Within PBE+D3(BJ), CdCl2-type NiCl2 in R-3m (at 4.5 GPa) is found to have a lowest optical phonon at the zone centre (negative if imaginary) of 186.8 cm⁻¹. Within GGA-PBEsol, BiRu2AsO6 in R3, #146 (pressure: 12 GPa) is found to have a change in volume of -7.572 %. KNbO2S in P4mm, #99 was studied in MACE-MPA-0 (machine-learned potential), where its shear modulus (Hill average) equals 31.53 GPa, its Young's modulus (Hill average) equals 81.16 GPa, its elastic constant C11 equals 126.1 GPa, its elastic constant C12 equals 81.35 GPa, its elastic constant C13 equals 31.58 GPa and its elastic constant C33 equals 74.91 GPa. Within AM05, a two-dimensional (2D) nanosheet of Ga3Se2S is found to have an ionization energy of 5.84 eV. Ga7P4As3 in R3, #146 was studied in GGA-PBEsol (remark: without LO-TO splitting), where its highest zone-center phonon frequency equals 370 cm-1. BaNi2PAs in P4mm, #99 (under uniaxial strain of +0.8% in the [110] direction) was studied in GGA-PBE, where its density of states within about 0.2 eV of the Fermi level equals 0.785 states/eV per atom, its spin polarisation near the Fermi level equals -43.61 %, its largest spin moment on one atom equals 0.211 μB, its energy relative to the unstrained cell equals 0.210 meV/atom and its uniaxial stress, positive in tension equals 0.475 GPa. magnesium zinc oxide (MgZn2O3) in P3m1, #156 was studied in GGA-PBE, where its mean electron effective mass equals 0.22 m_e. Within r2SCAN meta-GGA, tantalum vanadium oxide (TaVO5) in Pm, #6 (pressure: 10 GPa) is found to have a mean electron effective mass of 1.36 m_e. Within GGA-PBEsol, TiMoNb3Ru5 intermetallic in Pm, #6 is found to have a density of states within about 0.2 eV of the Fermi level of 0.696 states/eV per atom. Within GGA-PBEsol, YRh2 intermetallic in Fd-3m, #227 (-2.25% biaxial strain parallel to (001), zero out-of-plane strain) is found to have an energy relative to the unstrained cell of 21.76 meV/atom and a mean in-plane stress, positive in tension of -9.622 GPa. Within GGA-PBEsol, gamma-WO3 (remark: doubtful) is found to have a mean electron effective mass of 0.44 m_e. Experimentally, WO3 (P21/c) has an electron mass of 0.9 m_e (298 K, approximate value). Within DFT-LDA, bcc Fe in Im-3m, #229 is found to have a density of states within about 0.2 eV of the Fermi level of 0.950 states/eV per atom, a mean Fermi velocity of 4.266 10⁵ m/s, a spin polarisation near the Fermi level of 40.45 %, a shear modulus (Hill average) of 115.5 GPa, a Young's modulus (Hill average) of 298.7 GPa and an elastic constant C11 of 348.4 GPa. In the lab, it shows a shear modulus of 82 GPa (polycrystal, electrolytic), a Young's modulus of 211.4 GPa (293 K, soft iron) and a C11 of 237 GPa (α, bcc, single crystal, 298 K). Within GGA-PBE, potassium bismuth titanium oxide (KBiTi2O6) in Amm2, #38 (keeping the KBiHf2O6 lattice) (remark: doubtful) is found to have a mean electron effective mass of 1.02 m_e. Within DFT-LDA, a two-dimensional (2D) nanosheet of TeMoO6 (keeping the WMoO6 lattice) (remark: doubtful) is found to have a density of states within about 0.2 eV of the Fermi level of 0.173 states/eV per atom. Within GGA-PBEsol, tantalum tungsten carbide (Ta2WC3) in C2/m, #12 (-1% equibiaxial strain in (001)) is found to have a volume of 10.6 Å³/atom. Within WC, MnTe in Cmc21 (remark: doubtful) is found to have a mean electron effective mass of 1.67 m_e. Within GGA-PBE, MgZnO2 in P3m1 is found to have a lowest optical phonon at the zone centre (negative if imaginary) of 79.89 cm⁻¹, a mean electronic relative permittivity of 3.786 and a long-wavelength refractive index (mean over directions) of 1.946. ilmenite-type MgTiO3 (pressure: 5 GPa) was studied in rigid-ion Morse (force field), where its volume equals 10.3 Å³/atom. In the lab, MgTiO3 (R-3) at ambient pressure shows a volume of 10.26 Å³/atom (diffraction). Within r2SCAN meta-GGA, ZnHfO3 in R3c is found to have a mean electron effective mass of 0.41 m_e. Ga3PAs2 in Imm2, #44 (under uniaxial strain of -2.25% in the [001] direction) was studied in GW (G0W0 from PBEsol), where its theoretical smallest direct gap equals 1.327 eV. RbAsF6 in R-3 was studied in DFT-LDA (remark: doubtful: it includes the strain energy of another functional's geometry), where its formation energy equals -2.64 eV/atom. Within r2SCAN meta-GGA, gold silver indium antimonide (AuAg9InSb) in Pm, #6 (remark: doubtful: it includes the strain energy of another functional's geometry) is found to have a formation energy of -0.01 eV/atom. Within DFT-LDA, BiSbSe2 in P3m1, #156 (keeping the BiSbTe2 lattice) is found to have a density of states within about 0.4 eV of the Fermi level of 0.179 states/eV per atom. Within GGA-PBE, YSc in P-6m2 (+1.2% biaxial strain in the (0001) plane) is found to have a lowest optical phonon at the zone centre (negative if imaginary) of 113.9 cm⁻¹. Within RPBE, cubic BaZrO3 (-3% equibiaxial strain in (001)) is found to have a volume of 14.8 Å³/atom. When unstrained BaZrO3 (Pm-3m) is measured, the volume is 14.73 Å³/atom (diffraction). Within GFN1-xTB (tight binding), Si7C in P-43m, #215 is found to have a bulk modulus of 106 GPa. Within MACE-MPA-0 (machine-learned potential), europium cobalt oxide (Eu3CoO4) in Pm-3m, #221 is found to have a bulk modulus of 98 GPa. Within PET-OMat-S (machine-learned potential), zinc-blende AlAs (+1.5% equibiaxial strain in (001)) is found to have an energy relative to the unstrained cell of 3.310 meV/atom and a mean in-plane stress, positive in tension of 1.515 GPa. Within EAM (force field), Ni2Co5Pt3 intermetallic in P3m1, #156 is found to have a volume of 12.5 Å³/atom. Within PET-OMat-S (machine-learned potential), cubic CsCaBr3 is found to have a volume of 38.5 Å³/atom. GaAlNAs in P3m1, #156 was studied in r2SCAN meta-GGA, where its formation energy equals -0.34 eV/atom. NaZnGa8 intermetallic in C2/m, #12 was studied in rVV10 (remark: doubtful), where its density of states within about 0.2 eV of the Fermi level equals 0.294 states/eV per atom.